Computed values

Q: What does DFT (PBE) give for rock-salt scandium nitride (Fm3̄m) (-1% biaxial strain in the (001) plane)?
A: The volume is 11 Å³/atom.
Experiment gives unstrained ScN (Fm-3m) a volume of 10.94 Å³/atom (diffraction).

Task: estimate the rev-vdW-DF2 result for h-boron nitride (+2% biaxial strain in the (0001) plane).
Answer: volume 9 Å³/atom
As measured, unstrained BN (P63/mmc) has a volume of 9.04 Å³/atom (diffraction).